Computed values

Within DFT (r2SCAN), GdHgMgPt (space group F-43m, no. 216) (P = 4.5 GPa) is found to have an electronic density of states near the Fermi level (within about 0.2 eV) of 0.524 states/eV per atom, a spin polarization around the Fermi energy of -0.52 % and a max. atomic spin moment m_s of 7.074 μ_B.

Within DFT (PBE), gamma-Nb4N3 (space group I4/mmm) (at 4 GPa) is found to have an electronic density of states near the Fermi level (within about 0.2 eV) of 0.408 states/eV per atom.

Pt2Pb7Sn (space group Cm) was studied in DFT (PBE) (remark: doubtful: the k-mesh, or the interpolation on it, may be too coarse), where its electronic density of states near the Fermi level (within about 0.2 eV) equals 0.532 states/eV per atom.

Within DFT (PBEsol), an atomically thin sheet of S6SnTiV is found to have an electronic density of states near the Fermi level (within about 0.2 eV) of 0.452 states/eV per atom.

HfS4V (space group P-3m1, no. 164) (-2.4% (0001) biaxial strain) was studied in rev-vdW-DF2 (remark: doubtful), where its electronic density of states near the Fermi level (within about 0.2 eV) equals 0.277 states/eV per atom, its spin polarization around the Fermi energy equals 40.58 %, its max. atomic spin moment m_s equals 0.977 μ_B and its E(ε) − E(0) equals 12.58 meV per atom.

Within DFT (PBE), ReSe4Sn (space group P-6m2, no. 187) (+1.6% (0001) biaxial strain) is found to have an electronic density of states near the Fermi level (within about 0.2 eV) of 0.485 states/eV per atom.

Within DFT (PBEsol), AlB2Mn2 MAB phase is found to have an electronic density of states near the Fermi level (within about 0.2 eV) of 0.538 states/eV per atom, a spin polarization around the Fermi energy of 20.05 %, a max. atomic spin moment m_s of 0.357 μ_B, an isotropically averaged Drude plasma energy of 2.647 eV and a ⟨ρλ⟩ (orientational average) of 17.76 10⁻¹⁶ Ω m². Experiment gives AlB2Mn2 (Cmmm) an ordered moment of 0.71 μB (for Mn, at 1.6 K, by neutron diffraction).

C4Ta2TiV (space group P2/m, no. 10) (+3% (001) biaxial strain) was studied in DFT (PBE), where its electronic density of states near the Fermi level (within about 0.2 eV) equals 0.434 states/eV per atom, its E(ε) − E(0) equals 34.05 meV per atom and its mean in-plane stress σ_∥ (positive = tensile) equals 16.65 GPa.

Within DFT-LDA, NaFeO2 (space group R-3m) (-0.8% uniaxial strain along [0001]) is found to have an electronic density of states near the Fermi level (within about 0.2 eV) of 0.855 states/eV per atom, an average Fermi velocity of 0.531 10⁵ m/s, a spin polarization around the Fermi energy of -100 %, a max. atomic spin moment m_s of 0.845 μ_B, an E(ε) − E(0) of 0.347 meV per atom and a σ_uniaxial (tensile > 0) of -1.671 GPa. Experimentally, unstrained NaFeO2 (β, Pna21) has an ordered moment of 4.2 μB (for Fe, 290 K).

MgAlCH (space group P4/mmm, no. 123) was studied in DFT (PBEsol), where its electronic density of states near the Fermi level (within about 0.2 eV) equals 0.112 states/eV per atom, its G_H equals 82.38 GPa, its Young's modulus E in the Hill approximation equals 202.8 GPa, its elastic constant C11 equals 286.4 GPa, its elastic constant C12 equals 55.69 GPa and its elastic constant C13 equals 43.41 GPa.

Within r2SCAN+D3(BJ), MoS3SeTa (space group P3m1, no. 156) is found to have an electronic density of states near the Fermi level (within about 0.2 eV) of 0.412 states/eV per atom.

Within DFT (PBEsol), ordered Hf1.5Zr1.5N2 (space group Cm, no. 8) (+2% [001] uniaxial strain, lateral dimensions fixed) is found to have an electronic density of states near the Fermi level (within about 0.2 eV) of 0.453 states/eV per atom, an E(ε) − E(0) of 6.322 meV per atom and a σ_uniaxial (tensile > 0) of 7.491 GPa.